Simulation summary

## Na2TiNi2S4 (0 1 0) (space group #12), d_slab = 7.0 Å
PBEsol results
γ_surf: 0.81 J/m^2

## MgZn3SeTe3 (space group #8)
BEEF-vdW results
CBM effective mass: 0.13 m_e

## MgHfPtPd (space group #216), Pt_Hf^×, 32-atom supercell
HSE06 results
electronic density of states near the Fermi level (within about 0.4 eV): 0.424 states/eV per atom

## NiAgSe3, thin (010)-oriented layer, roughly 12 angstroms thick, using the ordered phase's crystallographic axes
r²SCAN results
E_vac − E_F: 5.26 eV

## Ti3W3Al2 (space group #155)
BEEF-vdW results
electronic density of states near the Fermi level (within about 0.2 eV): 1.126 states/eV per atom

## ordered Hf0.75Ti0.25S2 (space group #166)
r²SCAN+D3(BJ) results
hole effective mass (harmonic mean over directions): 0.727 m_e

## Pd2Sn3 (space group P63/mmc), (0001) surface, 6.5 Å film
r²SCAN results
average nearest-neighbor distance ⟨d_NN⟩: 2.699 angstrom

## CsRbTlSb (space group Imm2), (010) surface, 6.2 Å film
r²SCAN+SOC results
remark: doubtful: it includes the strain energy of another functional's geometry
γ_surf: 0.16 J/m^2

## Ba2Cu2CoO2Se2 (space group #139)
HSE06 results
maximum site-projected spin moment: 2.620 μ_B

## CsRbMgSn (space group #38), As_Sn (site 1 of 2), 1/8 substitution
HSE06 results
computed widest gap in the density of states around E_F: 0.334 eV
computed energy of the lowest unoccupied state relative to the highest occupied state: 0.000 eV

## Li2TiN2 (space group #164), H_i^×, 45-atom cell, chemical potentials of the pure elements
r²SCAN results
ΔE_f: 2.30 eV

## Hf3S2Te4 (space group #156), As_Te (site 1 of 4), 1/16 substitution
r²SCAN+D3(BJ) results
electronic density of states near the Fermi level (within about 0.4 eV): 0.147 states/eV per atom

## In2S3 (space group #55)
r²SCAN+D3(BJ) results
volume per atom: 23.9 Å3/atom
lab value: In2S3 (R-3c): volume 21.83 Å³/atom (diffraction)

## Pt2Ag3 (space group I4/mmm)
SevenNet-0 (machine-learned potential) results
Voigt–Reuss–Hill shear modulus: 25.80 GPa
polycrystalline Young's modulus (Hill): 72.85 GPa
c11: 227.7 GPa
c12: 80.38 GPa
c13: 119.1 GPa
c33: 154.9 GPa

## Ba2VSe4 (space group P21/m)
PET-OMat-S (machine-learned potential) results
volume per atom: 31.8 Å3/atom

## TaMo3S4Te4 (space group #6), Mo_Te^× (site 2 of 4), 24-atom supercell
OFR2 results
electronic density of states near the Fermi level (within about 0.4 eV): 0.182 states/eV per atom